Calculated properties

Crystal  Symmetry  Case  experiment  Functional  Remark  Result
AuCdSb  F-43m  -  -  r2SCAN  -  ΔEf -0.13 eV per atom
rhombohedral Au1 Ga2 Pr1  R-3m, no. 166  -  -  r2SCAN  4f levels left out  calculated bandgap energy 0.00 eV
triclinic InPO4·H2O  P-1, no. 2  -  volume = 10.28 Å³/atom (diffraction)  HSE06  -  volume 10.5 A^3/atom
monoclinic N4 Y1 Zr4  C2/m, no. 12  -  -  r2SCAN  -  magnetization M 0.00 μ_B/atom
hexagonal Fe1 Ge1 Ta1  P-62m, no. 189  -  -  r2SCAN  -  ΔEf -0.27 eV per atom
InSb (indium antimonide)  -  -  -  r2SCAN+rVV10  -  magnetization M 0.00 μ_B/atom
cubic As4 Ge1 S8  F-43m, no. 216  -  -  G0W0@r2SCAN  -  calculated Eg^QP (G₀W₀) 1.49 eV
monoclinic Ge1 O5 Sn3  P2_1, no. 4  Mg_i defect  -  r2SCAN, against HSE06's band edges  -  position of the defect's donor level below E_CBM 1.09 eV; ionization energy of the deepest defect level, measured from the nearer band edge 1.09 eV
monoclinic O8 Sn1 Zr3  P2, no. 3  -  -  r2SCAN  -  volume 12.3 A^3/atom
orthorhombic In1 Sb1 Se3  Pnma, no. 62  (001) facet  -  r2SCAN+rVV10  -  VBM depth below vacuum 5.76 eV
tetragonal Ba4 Nb3 O10  I4/mmm, no. 139  (001) facet  -  the study of adsorption in HSE06+D4 (starting from r2SCAN's structures)  -  H adsorption energy (HSE06+D4) -0.15 eV
orthorhombic C1 Ge1 V3  Cmcm, no. 63  -  -  PBEsol  -  bulk modulus K 214 GPa
monoclinic K3 Mn2 O8  P2_1/m, no. 11  -  -  HSE06  -  volume 16.3 A^3/atom
Ruddlesden-Popper strontium orthotitanate  I4/mmm, no. 139  -  -  r2SCAN, of the electrons alone, at long wavelengths  -  double refraction 0.052; real part of the refractive index 2.133
chalcopyrite magnesium germanium arsenide  -  -  -  G0W0@r2SCAN (with r2SCAN's spin-orbit coupling added)  -  calculated direct QP gap minus fundamental QP gap (G_0W_0, SOC included) 0.00 eV
rhombohedral Hf3 La4 O12  R-3, no. 148  -  -  r2SCAN  -  D_calc 8.20 g/cc; ΔE vs. competing phases 37 meV per atom; cohesion energy 7.42 eV per atom